GGA-PBEsol predicts that GeSi2 (#156) has a bulk modulus B of 85 GPa.
r²SCAN predicts that aluminum phosphate (AlPO4) (#82) (remark: doubtful) has a hole effective mass (harmonic mean over directions) of 4.052 m0.
GGA-PBE gives CrS2 (Fd-3m) (no spin) an electronic DOS in a window of about ±0.4 eV centered on the Fermi energy of 0.944 states/eV per atom.
revTPSS predicts that AgTaO3 (R-3c) (-0.75% uniaxial strain along [0001]) has a V/N of 12.2 Å^3/atom. In the lab, unstrained AgTaO3 (R3c) shows a volume of 12.10 Å³/atom (diffraction).
r²SCAN predicts that HfNbC2 (#166) (keeping the HfWC2 lattice) has an average nearest-neighbor distance ⟨dNN⟩ of 2.231 Å and an average distance from the Nb site to its 6 nearest neighbors of 2.221 Å.
SCAN predicts that K2AlBZrO6 (#160) has a computed bandgap of 4.24 eV.
GGA-PBE gives TiSi (Cmmm) an a-axis length of 3.645 Å, a b-axis lattice constant of 4.231 Å, a lattice constant c of 3.802 Å, a density ρ of 4.302 g/cc, an average nearest-neighbor distance ⟨dNN⟩ of 2.634 Å and a smallest first-neighbour distance of titanium of 2.634 Å. As measured, TiSi (orthorhombic, Pnma) has a density of 4.24 g/cm³.
PW91 predicts that thallium bismuth sulfide (TlBiS2) (#166) has a computed bandgap of 0.25 eV. As measured, TlBiS2 (R-3m) has a band gap of 0.4 eV.